Calculated properties

Task: estimate the r2SCAN result for HfO2 (P3121).
Answer: atomic volume 24.3 Å^3/atom
When HfO2 (P21/c) is measured, the volume is 11.53 Å³/atom (diffraction).